DFT results

Task: estimate the PET-MAD-S 1.6 (machine-learned potential) result for lead selenide (Pb3Se4) (Pbam, no. 55).
Answer: volume per atom 30.6 Å³ per atom

Task: estimate the optB86b-vdW result for Ga2PAs (P3m1, no. 156).
Answer: volume per atom 21.8 Å³ per atom

Q: What does GGA-PBEsol give for strontium lanthanum silver silicide (SrLaAg2Si2) (P-3m1, no. 164)?
A: The volume per atom is 23.5 Å³ per atom.

Task: estimate the r²SCAN result for In3GaP2Sb2 (C2, no. 5).
Answer: volume per atom 28.5 Å³ per atom

Q: What does r²SCAN+SOC give for HfPdIn2 (P4/mmm)?
A: The volume per atom is 19.4 Å³ per atom.

Q: What does SevenNet-l3i5 (machine-learned potential) give for Na2YAsO4 (P2/m, no. 10)?
A: The volume per atom is 13.4 Å³ per atom.

Q: What does r²SCAN give for the Co-Ni-Ga-Hg compound Co2Ni2GaHg3 (Fmmm, no. 69)?
A: The volume per atom is 14.7 Å³ per atom.

Task: estimate the HSEsol result for barium aluminum fluoride (BaAlF6) (Fm-3m, no. 225).
Answer: volume per atom 20.6 Å³ per atom

Q: What does r²SCAN give for barium lutetium palladium phosphide (BaLuPd2P2) (P-3m1, no. 164)?
A: The volume per atom is 21.0 Å³ per atom.

Task: estimate the optB88-vdW result for manganese rhodium telluride (MnRhTe) (F-43m, no. 216).
Answer: volume per atom 19.9 Å³ per atom

Task: estimate the GGA-PBEsol result for zinc blende BeTe.
Answer: volume per atom 22.1 Å³ per atom

Q: What does HSE give for Mo4Al3 (P6/mmm)?
A: The volume per atom is 14.7 Å³ per atom.

Task: estimate the GGA-PBEsol result for chalcopyrite CuBSe2 (+0.5% equibiaxial strain in (001)).
Answer: volume per atom 16.6 Å³ per atom

Q: What does mBEEF give for MgZnSSe (Pmm2, no. 25)?
A: The volume per atom is 23.1 Å³ per atom.

Task: estimate the r²SCAN+SOC result for the Cd-Zn-In compound Cd3ZnIn2 (P4/mmm, no. 123).
Answer: volume per atom 21.9 Å³ per atom

Task: estimate the rev-vdW-DF2 result for Ga2SeS (R3m, no. 160).
Answer: volume per atom 23.2 Å³ per atom

Task: estimate the r²SCAN result for ZrSc2Fe3Pt6 (C2/m).
Answer: volume per atom 15.4 Å³ per atom

Task: estimate the r²SCAN result for wurtzite ZnO (-1% equibiaxial strain in (10-10)).
Answer: volume per atom 11.7 Å³ per atom
In experiments on unstrained ZnO (P63mc), the volume is 11.80 Å³/atom (diffraction).

Q: What does DFT-LDA give for AuPbTeF (P4/nmm, no. 129) (at 6 GPa)?
A: The volume per atom is 19.3 Å³ per atom.

Task: estimate the DFT-LDA result for SbS2 (C2/m, no. 12) (+0.5% equibiaxial strain in (001)).
Answer: volume per atom 22.0 Å³ per atom

Task: estimate the r²SCAN+rVV10 result for K2HgSnSe4 (I-42m).
Answer: volume per atom 28.2 Å³ per atom
When it is measured, the volume is 28.27 Å³/atom (diffraction).

Q: What does HISS give for indium gallium arsenide (InGaAs2) (Cm, no. 8) (+1.5% equibiaxial strain in (001))?
A: The volume per atom is 25.6 Å³ per atom.

Task: estimate the r²SCAN+rVV10 result for Pt3IrSi2 (Cm).
Answer: volume per atom 15.0 Å³ per atom

Q: What does r²SCAN give for GaAl3P2Sb2 (P-4m2, no. 115)?
A: The volume per atom is 24.5 Å³ per atom.

Task: estimate the r²SCAN+D3(BJ)-ATM result for cadmium tin zinc telluride (CdSnZn2Te4) (I-4, no. 82) (uniaxial [001] strain of -0.75%).
Answer: volume per atom 33.6 Å³ per atom

Q: What does AM05 give for TiZnBi (I4/mmm)?
A: The volume per atom is 19.8 Å³ per atom.

Task: estimate the PET-MAD-S 1.6 (machine-learned potential) result for Li2Ba2ZrS5 (C2/m) (-1% biaxial strain in the (001) plane).
Answer: volume per atom 23.3 Å³ per atom

Task: estimate the DFT-LDA result for MgAgAs-type TiPtGe (at 6 GPa).
Answer: volume per atom 16.4 Å³ per atom

Task: estimate the rev-vdW-DF2 result for InAg6Al (P4/mmm).
Answer: volume per atom 17.5 Å³ per atom

Q: What does DFT-LDA give for the Ti-Zr-Mo compound TiZr2Mo (Fm-3m, no. 225)?
A: The volume per atom is 18.1 Å³ per atom.

Task: estimate the r²SCAN result for the Ca-Mg-Sc-In compound CaMgScIn (F-43m, no. 216).
Answer: volume per atom 25.3 Å³ per atom

Task: estimate the TM result for cadmium platinum tin oxide (CdPtSn2O6) (Cmmm, no. 65) (uniaxial [001] strain of -1.5%).
Answer: volume per atom 12.7 Å³ per atom